LaEuCo2O6 [Pmn21] | r2SCAN | net spin moment: 0.60 Bohr magnetons per atom
Zr6Fe14Co8Zn [F-43m] | r2SCAN | theoretical E_gap: 0.00 eV
LiCu2SnS4 (lithium copper tin sulfide) [No. 121] | r2SCAN | mean atomic volume: 19.9 Å³/atom
intermetallic Fe4Pt [No. 166], double counting: fixed, kelvin: 600 | PBEsol+DMFT at 600 K with a fixed double counting | magnetic-ion contribution to the states at the poorer edge of the DMFT gap (0 if there is no gap or a wide band sets it): 0.0 %
Al3VO6 (aluminum vanadium oxide) [No. 155] | PBE | calculated density: 4.14 g cm⁻³ | energy above the lowest-energy combination of other phases: 50 meV/atom | cohesive energy: 6.19 eV atom⁻¹ | DOS(EF): 0.42 per eV per atom
wurtzite boron arsenide [No. 186] | HSE06 | theoretical E_gap: 1.78 eV; vs experiment: BAs (zincblende, F-43m): band gap 1.82 eV
Tl2CuNiCl6 (thallium copper nickel chloride) [No. 65] | r2SCAN | net spin moment: 0.00 Bohr magnetons per atom
double perovskite TaInSr2O6 | r2SCAN | heat of formation: -2.98 eV atom⁻¹
CNBr [No. 59] | r²SCAN+D4 | lattice energy (E_latt): 51.4 kJ mol⁻¹ | lattice energy without the van der Waals correction: 35.8 kJ mol⁻¹
LiPbBr3 [R3c], gap: HSE06, wavelength: 589, thickness: 500 | PBE with spin-orbit coupling, by independent particles and with the shift to HSE06's gap | electronic part of the relative permittivity at the IPA level with spin-orbit effects: 4.83
KAlCr2O8 (potassium aluminum chromium oxide) [No. 164] | r2SCAN | net spin moment: 0.00 Bohr magnetons per atom
Zr2Ir5AlB2 (zirconium iridium aluminum boride) [No. 127] | r2SCAN | heat of formation: -0.90 eV atom⁻¹
CaLa2Se4 (calcium lanthanum selenide) [No. 123] | r²SCAN+rVV10 | net spin moment: 0.00 Bohr magnetons per atom
Cs4HgSb2 (cesium mercury antimonide) [No. 166] | the RPA on the volume (on PBEsol's orbitals) | V0 (RPA): 53.09 Å³/atom
spinel cobalt orthosilicate | r²SCAN+U+rVV10 | mean atomic volume: 9.6 Å³/atom; vs experiment: Co2SiO4 (Pnma): volume 10.57 Å³/atom (diffraction)
K2TlTaTe4 (potassium thallium tantalum telluride) [No. 121], temperature: 300, carriers: holes, doping: 19 | phonons at Γ and the response to a field (r²SCAN+rVV10) | total (electronic + ionic) dielectric constant passed to AMSET: 12.1 | effective polar phonon energy: 11 meV